* orthorhombic NbMo2 in Cmcm, No. 63: PET-OMAD-S (machine-learned potential) bulk modulus K 223 GPa
* monoclinic silver plumbite (Ag2PbO2) in C2/c, No. 15, -2.4% biaxial strain in the (010) plane: PBEsol cell volume per atom 16.8 Å3/atom [experimental value: unstrained Ag2PbO2 (C2/c): volume 17.34 Å³/atom (diffraction)]
* cubic Ba2LaAsO6 in Fm-3m, No. 225: PBEsol (remark: without LO-TO splitting) highest Γ-point phonon frequency 728 1/cm
* cubic HfPdCu4 in F-43m, No. 216: HSE06 (remark: doubtful: it includes the strain energy of another functional's geometry) enthalpy of formation -0.32 eV per atom
* rhombohedral Cs2KInCl6 in R-3, No. 148: PBEsol (remark: without LO-TO splitting) highest Γ-point phonon frequency 277 1/cm
* trigonal GaBP2 in P3m1, No. 156: r2SCAN cell volume per atom 15.8 Å3/atom
* wurtzite boron nitride: optPBE-vdW minimum optical phonon frequency ω_min at the Γ point (imaginary modes negative) 473.8 1/cm
* Ag2ZnGeSe2S2 in C2: r2SCAN mean interatomic distance between sulfur and its 4 nearest neighbouring atoms 2.411 angstrom, mean interatomic distance between selenium and its 4 nearest neighbouring atoms 2.552 angstrom
* orthorhombic magnesium aluminium oxide (MgAl2O4) in Imma, No. 74: HSE06 calculated E_gap 6.63 eV
* LaRhPoO6 in P312: PBEsol minimum optical phonon frequency ω_min at the Γ point (imaginary modes negative) 100.4 1/cm
* MAX-phase niobium gallium carbide, +1.5% biaxial strain in the (0001) plane, other dimensions held: HSE06 DOS within ~0.2 eV of EF 0.353 states/eV per atom, strain-induced change in total energy 8.289 meV per atom, direction-averaged in-plane stress σip (positive for tension) 5.691 GPa
* monoclinic BiSAt in P2_1/m, No. 11: PET-MAD-S 1.6+D3(BJ) (machine-learned potential) (remark: doubtful: it relaxed to a cell whose proportions differ from the given one's by over 8%) bulk modulus K 15 GPa
* tetragonal BaInN in P4/nmm, No. 129: PET-MAD-S 1.6 (machine-learned potential) isotropic shear modulus μ (Hill approximation) 25.30 GPa, isotropic Young's modulus in the Voigt–Reuss–Hill (VRH) scheme 65.31 GPa, elastic constant C11 73.96 GPa, elastic constant C12 37.41 GPa, elastic constant C13 30.66 GPa, elastic constant C33 133.9 GPa
* tetragonal AuPd in I4_1/amd, No. 141: r2SCAN+D3(BJ)-ATM calculated E_gap 0.00 eV
* CdZn3TeSSe2 in Amm2: HSE06 highest Γ-point phonon frequency of the simulation cell 256.1 1/cm, enthalpy of mixing ΔH_mix from the Amm2 end members CdZn3S2Se2 and CdZn3Te2Se2 51.96 meV per atom
* tetragonal KNa2BN2 in I4/mmm, No. 139: PBEsol+D3(BJ) calculated E_gap 2.07 eV
* rhombohedral Ti2Pt2GeSi in R3m, No. 160: HSE12s calculated Eg^dir 1.942 eV
* tetragonal LaZr2Ir2 in I4/mmm, No. 139, on the lattice of LaTa2Ir2: HSE06 calculated E_gap 0.00 eV
* trigonal MgLaNi2Sb2 in P-3m1, No. 164, on the lattice of MgLaNi2As2: PBEsol calculated E_gap 0.00 eV
* rhombohedral ordered HgS0.75Se0.25 in R3m, No. 160: PBEsol (remark: without LO-TO splitting) highest Γ-point phonon frequency 276 1/cm
* tetragonal AgGa3As2Se2 in P-4m2, No. 115, +2.4% biaxial strain in the (110) plane: CAM-B3LYP cell volume per atom 24.7 Å3/atom
* BaMg3Se4 in Pm-3m: r2SCAN (remark: doubtful: the cell and its end members may not have kept one structure) enthalpy of mixing ΔH_mix from the Fm-3m end members MgSe and BaSe 318.9 meV per atom
* Cs2KLa3Te3Se3 in P1: PBEsol isotropic shear modulus μ (Hill approximation) 15.91 GPa, isotropic Young's modulus in the Voigt–Reuss–Hill (VRH) scheme 40.40 GPa, highest Γ-point phonon frequency of the simulation cell 153.8 1/cm, enthalpy of mixing ΔH_mix from the C2/m end members Cs2KLa3Te6 and Cs2KLa3Se6 6.301 meV per atom, Poisson's ratio (Voigt–Reuss–Hill average) 0.270, longitudinal wave speed cL in a polycrystal 3.183 km/s
* trigonal Sc4Ga2CN in P-3m1, No. 164: PET-MAD-S 1.6 (machine-learned potential) bulk modulus K 92 GPa